DFT results

Calculations on ordered In0.5Ga0.5Se0.5Te0.5 (P-6m2) (+1% biaxial strain in the (0001) plane, other dimensions held) with PBE+D3(BJ) (remark: doubtful: differences from other cells or methods may come from unequal k-meshes, smearings or other settings) yield a lowest optical phonon at the zone centre (negative if imaginary) of 17.30 cm⁻¹.
Calculations on fluorite CaF2 (-1% uniaxial strain along [001]) with MACE-MPA-0 (machine-learned potential) yield a lowest optical phonon at the zone centre (negative if imaginary) of 211.9 cm⁻¹.
With GGA-PBEsol, we obtain for the yttrium scandium nitride YScN2 (C2/m) (C2/m order) a calculated band gap of 0.0 eV.
With GGA-PBEsol, we obtain for Al6 As2 N3 P1 (Cm) (-1.5% uniaxial strain along [001]) a longest distance from N to its first shell of neighbours of 2.035 Å and a mean transverse strain of 0.494 %.
Calculations on Li1 N1 O3 (R-3c) with GGA-PBE yield a calculated band gap of 2.8 eV.
Calculations on MgCdSSe (P3m1) (-2.4% biaxial strain in the (10-10) plane) with HSE06@PBE yield a calculated band gap of 2.2 eV.
With MACE-MPA-0 (machine-learned potential), we obtain for ordered Sn0.5Si0.5O2 (Cmmm) (+1.2% biaxial strain in the (010) plane) (remark: without LO-TO splitting) a highest zone-center phonon frequency of 802 cm-1.
With PET-OMat-S (machine-learned potential), we obtain for the potassium aluminum molybdenum oxide KAlMo2O8 (P-3m1) (+1.2% biaxial strain in the (0001) plane) an energy relative to the unstrained cell of 2.292 meV/atom and a mean in-plane stress, positive in tension of 1.832 GPa.
With PBE+U, we obtain for the cadmium manganese iron fluoride Cd2MnFeF10 (P21/c) a lattice constant a of 7.891 Å, a lattice constant b of 6.469 Å, a lattice constant c of 9.046 Å and a β of the conventional cell of 115.7 °.
Calculations on rock-salt VC (Fm-3m) (at 6 GPa) with GGA-PBE yield a density of states within about 0.2 eV of the Fermi level of 0.549 states/eV per atom and a mean Fermi velocity of 4.765 10⁵ m/s.
Calculations on Pb2ZrTiO6 (R3m) with HSE yield a calculated band gap of 4.0 eV.
With PW91, we obtain for B1 InSb (-1% uniaxial strain along [111]) (remark: doubtful: the k-mesh, or the interpolation on it, may be too coarse) a density of states within about 0.2 eV of the Fermi level of 0.616 states/eV per atom and a mean Fermi velocity of 9.987 10⁵ m/s.
With rev-vdW-DF2, we obtain for S3 Se1 V1 W1 (P3m1) (on the lattice of NbWS3Se) a net magnetic moment of 0.1 μB/atom.
Calculations on ordered Hf0.5Ti0.5NbN2 (P2/m) with PET-OMat-S (machine-learned potential) yield a formation energy of -1.4 eV/atom.
When HfN (NaCl type, Fm-3m) is measured, the formation enthalpy is -1.914 eV/atom. With MS2, we obtain for the hafnium nitride HfN (P63/mmc) a formation energy of -1.5 eV/atom.
With HSE06@PBE, we obtain for Cs2CdS2O6 (R-3m) a calculated smallest direct gap of 5.112 eV.
In experiments on unstrained V3O5 (C2/c), the volume is 10.17 Å³/atom (diffraction). Calculations on high-temperature V3O5 (C2/c) (-1% biaxial strain in the (001) plane) with CHGNet 0.3.0 (machine-learned potential) yield a volume of 11 Å³/atom.
With HSE06@PBE, we obtain for ordered GaSe0.5S0.5 (P3m1) (+2% uniaxial strain along [1-100], other dimensions held) a calculated band gap of 1.7 eV.
With GGA-PBE, we obtain for the hafnium cobalt germanide Hf4Co7Ge6 (Im-3m) (+1.5% biaxial strain in the (110) plane) (remark: doubtful) a mean in-plane stress, positive in tension of 5.164 GPa.
Calculations on the barium iron molybdenum selenide Ba2FeMoSe6 (I4/m) (at 3 GPa) with GGA-PBEsol (remark: doubtful) yield a net magnetic moment of 0.2 μB/atom.
Calculations on TiCo2Al (P4/mmm) (-1% biaxial strain in the (001) plane) with GGA-PBE yield a strain normal to the (001) plane of 0.839 %.
Calculations on ordered RuGe0.25Sn0.75 (R3) with vdW-DF-C09 (remark: doubtful: it includes the strain energy of another functional's geometry) yield a formation energy of 0.0 eV/atom.
With HSE06@PBE, we obtain for the yttrium gallium aluminum oxide YGaAl2O6 (R32) a calculated smallest direct gap of 4.487 eV.
With GGA-PBEsol, we obtain for the cerium oxide CeO (Fm-3m) (-0.5% biaxial strain in the (111) plane) a volume of 15 Å³/atom.